{"formula": "Rb₂WClI₂Br₃", "sg": "Fmm2, No. 42", "xc": "r2SCAN+SOC", "density of states within about 0.2 eV of the Fermi level [states/eV per atom]": 0.945}
{"formula": "Zr₁₀CrW", "sg": "P-1, No. 2", "case": "+0.8% biaxial strain in the (001) plane", "xc": "HISS", "density of states within about 0.4 eV of the Fermi level [states/eV per atom]": 0.919}
{"formula": "Co₂Pt", "sg": "Cmcm, No. 63", "case": "-2.4% uniaxial strain along [100]", "xc": "r2SCAN+rVV10", "density of states within about 0.2 eV of the Fermi level [states/eV per atom]": 0.631, "spin polarisation near the Fermi level [%]": -59.70, "largest spin moment on one atom [μB]": 2.010, "orbital moment of the most magnetic element [μB]": 0.050, "energy relative to the unstrained cell [meV/atom]": 4.297, "uniaxial stress, positive in tension [GPa]": -4.763}
{"formula": "CoNiPt₂", "sg": "P-6m2, No. 187", "xc": "MACE-MPA-0 (machine-learned potential)", "formation energy [eV per atom]": 0.0}
{"formula": "Ga2Al2PSb3", "sg": "C2", "case": "on the lattice of Ga2Al2AsSb3", "xc": "DFT-PBEsol", "computed smallest direct gap [eV]": 0.659}
{"formula": "Au₂Cu₃NiGa₂", "sg": "Amm2, No. 38", "xc": "DFT-r2SCAN", "mean distance to the nearest neighbour [Å]": 2.573, "lattice constant a [Å]": 4.252, "lattice constant b [Å]": 5.439, "lattice constant c [Å]": 9.501, "mean distance from the Ga site to its 12 nearest neighbours [Å]": 2.684}
{"formula": "C₁₄H₂₄Ge₂", "sg": "C2/m, No. 12", "xc": "PET-OMAD-S+D3(BJ) (machine-learned potential)", "volume [Å³ per atom]": 9}
{"formula": "SbSe₂", "sg": "C2/m, No. 12", "case": "+2% biaxial strain in the (001) plane", "xc": "DD-RSH-CAM", "computed smallest direct gap [eV]": 1.087}
{"formula": "NbWCo₁₀", "sg": "P312, No. 149", "case": "at 4.5 GPa", "xc": "DFT-r2SCAN", "lattice constant a [Å]": 4.374, "lattice constant c [Å]": 8.229, "density [g/cm³]": 10.55, "mean distance to the nearest neighbour [Å]": 2.481, "shortest distance from Co to its first shell of neighbours [Å]": 2.449, "longest distance from Co to its first shell of neighbours [Å]": 2.591}
{"formula": "CsTl₂TaSe₄", "sg": "I-42m, No. 121", "xc": "GAM", "volume [Å³ per atom]": 39}
{"formula": "TlHBr₂", "sg": "I4/mcm, No. 140", "xc": "DFT-r2SCAN", "volume [Å³ per atom]": 28}
{"formula": "RhNi₆Au", "sg": "P4/mmm, No. 123", "xc": "PET-OMat-S (machine-learned potential)", "lowest optical phonon at the zone centre (negative if imaginary) [cm⁻¹]": 100.7}
{"formula": "Mg₃Pb₃Cu₄In₄", "sg": "Cm, No. 8", "case": "Cm order with 38% unlike pairs", "xc": "DFT (LDA)", "remark": "doubtful: it includes the strain energy of another functional's geometry", "energy relative to the C2/m order with 100% unlike pairs [meV/atom]": 15.47}
{"formula": "C₁₆H₁₀O₄S₁₀", "sg": "P-1, No. 2", "case": "at 2 GPa", "xc": "HSE06+D3(BJ)", "volume [Å³ per atom]": 12, "lab value": "C16H10O4S10 (P-1) at ambient pressure: volume = 13.41 Å³/atom (110 K, diffraction)"}
{"formula": "Mg₆OsS₆O₂", "sg": "I4/mmm, No. 139", "xc": "DFT-PBEsol", "formation energy [eV per atom]": -1.3}
{"formula": "ZrTaSnTe₆", "sg": "Cm, No. 8", "xc": "optB88-vdW", "formation energy [eV per atom]": -0.4}